Benchmark for RbFeCl3·2H2O (Pcca)

Volume
- expt.: 15.50 Å³/atom (diffraction)
- calculated, r²SCAN+U: 15.84 Å³/atom